Li<sub>2</sub>ZnF<sub>4</sub> [No. 65] / r²SCAN / compression modulus: 49 GPa
Ni(C<sub>4</sub>H<sub>6</sub>N<sub>8</sub>)(N<sub>3</sub>)<sub>2</sub> [No. 2] / r²SCAN / compression modulus: 18 GPa
CsW2ReTe3 [P21/m] / r²SCAN+rVV10 / compression modulus: 32 GPa
Hf<sub>3</sub>ZrCN<sub>3</sub> [No. 221] / r²SCAN / compression modulus: 270 GPa
silicon nitride (Si<sub>3</sub>N<sub>4</sub>) [No. 176] / r²SCAN / compression modulus: 183 GPa [experimental value: Si3N4 (cubic spinel (gamma), Fd-3m): bulk modulus = 290 GPa (powder)]
Nb<sub>31</sub>WGe<sub>15</sub>B [No. 8] / r²SCAN / compression modulus: 191 GPa
Ag<sub>3</sub>Ga<sub>2</sub>Te<sub>5</sub> [No. 5] / r²SCAN / compression modulus: 45 GPa
Ni<sub>2</sub>Se<sub>3</sub> [No. 163] / r²SCAN+rVV10 / compression modulus: 76 GPa
Be<sub>3</sub>ScN<sub>3</sub> [No. 148] / r²SCAN / compression modulus: 206 GPa
La<sub>2</sub>NS [No. 166] / PBEsol / compression modulus: 108 GPa
Pb2MgSe3 [P-3m1] / r²SCAN+rVV10 / compression modulus: 58 GPa
Hg<sub>2</sub>CdZnS<sub>4</sub> [No. 8] / r²SCAN / compression modulus: 63 GPa
GaAl<sub>3</sub>P<sub>4</sub> [No. 31] / r²SCAN / compression modulus: 90 GPa
Mn<sub>6</sub>SnO<sub>8</sub> [No. 225] / r²SCAN / compression modulus: 140 GPa
NaTa<sub>2</sub>N<sub>3</sub> [No. 194] / r²SCAN / compression modulus: 189 GPa
Pd<sub>6</sub>CuSn<sub>2</sub> [No. 136] / r²SCAN / compression modulus: 164 GPa
KNi2Al2SbSi2O12 [C2] / r²SCAN+U / compression modulus: 63 GPa
Li<sub>3</sub>BiO<sub>4</sub> [No. 136] / r²SCAN+rVV10 / compression modulus: 95 GPa
AlSi<sub>3</sub>C<sub>3</sub>N [No. 156] / r²SCAN / compression modulus: 222 GPa
KNaGa<sub>2</sub>Ti<sub>4</sub>O<sub>12</sub> [No. 2] / r²SCAN+rVV10 / compression modulus: 86 GPa
GaAlIr<sub>2</sub>Te<sub>8</sub> [No. 10] / r²SCAN+rVV10 / compression modulus: 60 GPa
K2Ir3Ge3 [Cmcm] / r²SCAN / compression modulus: 48 GPa
Sn<sub>4</sub>SbTe<sub>3</sub> [No. 139] / r²SCAN+rVV10 / compression modulus: 49 GPa
LiMgRhSi [No. 216] / r²SCAN / compression modulus: 114 GPa